Benchmark for NbS (P-6m2)

Lattice constant a. Calculations give 3.265 Å with DFT (PBEsol) and 3.298 Å with r2SCAN meta-GGA. In the lab it is 3.35 Å (diffraction).

Lattice constant c. Calculations give 3.287 Å with DFT (PBEsol) and 3.313 Å with r2SCAN meta-GGA. Experiment gives 3.23 Å (WC type, S-poor, in equilibrium with Nb, X-ray powder diffraction) and 3.2 Å (diffraction).

Volume. Calculations give 15.11 Å³/atom with N12-SX, 15.36 Å³/atom with TM, 14.95 Å³/atom with HSEsol, 15.38 Å³/atom with r2SCAN+D3(BJ), 15.85 Å³/atom with PET-OMat-S (machine-learned potential), 15.42 Å³/atom with vdW-DF-cx, 15.17 Å³/atom with DFT (PBEsol), 15.25 Å³/atom with HSE06 hybrid DFT, 15.68 Å³/atom with DFT (PBE), 14.92 Å³/atom with DFT-LDA, 15.51 Å³/atom with r2SCAN+rVV10+SOC, 15.49 Å³/atom with MS-PBEl, 15.63 Å³/atom with r2SCAN meta-GGA and 15.14 Å³/atom with HISS. Measurements give 15.55 Å³/atom (diffraction).